Computed values

According to HSE06, MgO in P4/nmm has a calculated bandgap of 3.21 eV. In the lab, MgO (rock salt, Fm-3m) shows a band gap of 7.7 eV. At the PBE+D3(BJ) level, Mg7ZnO8 in P2/m (at 3 GPa) shows a hole eff. mass (directional harmonic avg.) of 2.401 m0. At the PBEsol level, alpha-W2C in P-3m1 (+1.6% biaxial strain in the (0001) plane) (remark: without LO-TO splitting) shows a highest-frequency Γ mode without LO–TO splitting of 639 cm^-1. At the PBE+D3(BJ) level, MoSeTe in P21/m (+1.6% isotropic strain within the (001) plane) shows an a of 6.390 Å, a unit-cell parameter b of 3.337 Å, a c of 12.84 Å, a crystallographic density D_x of 7.448 g/cm3, an average nearest-neighbor distance of 2.608 Å and a min. Mo–1NN distance of 2.501 Å. At the PBE level, Nb2TaHfN4 in C2/m (+2% strain applied along the [100] axis) shows a volume per atom of 11.1 Å³ per atom. According to PBE+U, NbVO2F3 in P-1 has a magnetic moment per atom of 0.00 μ_B/atom. According to PBEsol, LuYAl2O6 in P3m1 has a volume per atom of 11.6 Å³ per atom. At the PBEsol level, GaAl7 in Cmmm shows an electronic DOS in a window of about ±0.2 eV centered on the Fermi energy of 0.415 states/eV per atom. At the PBEsol level, CaMgO2 in R-3m (+2% isotropic strain within the (11-20) plane) shows a c of 15.94 Å, a crystallographic density D_x of 3.404 g/cm3, an average nearest-neighbor distance of 2.225 Å, a min. O–1NN distance of 2.185 Å, a longest O bond length in the first coordination shell of 2.355 Å and a strain along the (11-20) plane normal of -1.160 %. According to PBE, WZnO3 in C2/m has a bulk modulus B_0 of 156 GPa. At the r2SCAN+D4 level, Au2SO4 in Fddd (remark: without LO-TO splitting) shows a highest-frequency Γ mode without LO–TO splitting of 1065 cm^-1. According to revPBE, ordered K0.5Na0.5HTe in Pm has a hole eff. mass (directional harmonic avg.) of 0.679 m0. According to PBE, PbSrF4 in R-3m has a volume per atom of 17.4 Å³ per atom. At the PBE level, NaLiSb2F12 in R-3m (+0.8% biaxial strain in the (10-10) plane) (remark: doubtful) shows a hole eff. mass (directional harmonic avg.) of 4.591 m0. At the vdW-DF level, BAs in P63/mmc (+3% strain applied along the [11-20] axis) shows a volume per atom of 21.2 Å³ per atom. Experiment gives unstrained BAs (F-43m) a volume of 13.63 Å³/atom (diffraction). According to PBE+D3(BJ), ordered AlSe0.5S0.5 in R3m has a formation enthalpy of -0.78 eV per atom. At the PBE+D3(BJ) level, ZrWS4 in P-6m2 shows a softest optical mode frequency at q = 0 (negative if unstable) of 24.08 cm^-1. At the LAK level, Al4RhRu3 in P4/mmm (ordered P4/mmm structure with 33% unlike-atom pairs) (remark: doubtful: it includes the strain energy of another functional's geometry) shows a total energy with respect to the Im-3m-ordered phase of -1.021 meV atom⁻¹. According to PBEsol, Cr3Nb2Hf3N8 in Pm has a formation enthalpy of -1.18 eV per atom. At the PET-OMat-S (machine-learned potential) level, Rb2WO4 in Fd-3m shows a polycrystalline shear modulus in the Voigt-Reuss-Hill approximation of 17.56 GPa, an aggregate Young's modulus Y (VRH) of 44.70 GPa, an elastic stiffness constant C11 of 64.11 GPa, an elastic stiffness constant C12 of 17.15 GPa and an elastic stiffness constant C44 of 14.44 GPa. At the PBEsol level, WMoIrAg in Pmm2 (on the lattice of WMoIrCu) shows an average nearest-neighbor distance of 2.685 Å and an avg. NN distance at the Ag site (12 neighbors) of 2.714 Å. According to PBEsol, rutile SnO2 (-1% isotropic strain within the (001) plane) has a strain along the (001) plane normal of 0.741 %. At the PET-OMat-S (machine-learned potential) level, Pd4YB in P6/mmm shows an elastic stiffness constant C44 of 39.35 GPa, an isotropic Poisson ratio (VRH) of 0.333, a longitudinal sound velocity v_l (polycrystalline) of 4.789 km s⁻¹, a transverse acoustic velocity v_T in polycrystalline form of 2.395 km s⁻¹ and an elastic-constant Debye temperature T_D of 316.2 K. At the GFN1-xTB (tight binding) level, WSSe in P-3m1 (uniaxial ε_[11-20] = +2%, ε_⊥ = 0) (remark: doubtful) shows a m_e* of 0.79 m0. At the LDA level, Ru2GaP in P21 (-2% uniaxial strain along [001]) (remark: doubtful: the gap is so narrow that the bands may be crossed or inverted) shows a calculated min. direct gap of 0.130 eV. According to PBE, ZrO2 in P42/nmc (remark: doubtful) has a softest optical mode frequency at q = 0 (negative if unstable) of 73.17 cm^-1 and a birefringence n_∥ − n_⊥ relative to the optic axis of -0.158. Experiment gives ZrO2 (baddeleyite, P21/c) a size of the birefringence of 0.07 (greatest minus least index). At the PBEsol level, Bi3As5 in R3m (remark: doubtful: differences from other cells or methods may come from unequal k-meshes, smearings or other settings) shows a polycrystalline shear modulus in the Voigt-Reuss-Hill approximation of 24.40 GPa, an aggregate Young's modulus Y (VRH) of 62.82 GPa, an elastic stiffness constant C11 of 105.8 GPa, an elastic stiffness constant C12 of 35.36 GPa, an elastic stiffness constant C13 of 34.42 GPa and an elastic stiffness constant C33 of 51.56 GPa. At the PBEsol level, InTe in P63/mmc shows a bulk modulus B_0 of 32 GPa. When InTe (I4/mcm) is measured, the bulk modulus is 28.7 GPa (high-pressure diffraction). According to optB88-vdW, monoclinic SrC2 (-3% strain applied along the [001] axis) has a volume per atom of 19.1 Å³ per atom. When unstrained SrC2 (C2/c) is measured, the volume is 19.25 Å³/atom (diffraction). According to PBEsol, Mn2PBr in P3m1 (remark: doubtful) has an electronic DOS in a window of about ±0.2 eV centered on the Fermi energy of 0.508 states/eV per atom and a spin polarisation near the Fermi level of -47.47 %. According to LDA, ordered Ge0.25Si0.75 in R3m (remark: without LO-TO splitting) has a highest-frequency Γ mode without LO–TO splitting of 501 cm^-1. Experimentally, Ge0.25Si0.75 (diamond-type random alloy, Fd-3m) has a highest zone-centre phonon of 502 cm⁻¹ (film, 300 K, Raman scattering). At the PBEsol level, Ga4InAlP4As2 in Cm (+2% isotropic strain within the (100) plane) shows a hole eff. mass (directional harmonic avg.) of 0.172 m0, an energy relative to the unstrained structure of 8.981 meV atom⁻¹ and an average in-plane normal stress (+ tensile, − compressive) of 3.201 GPa.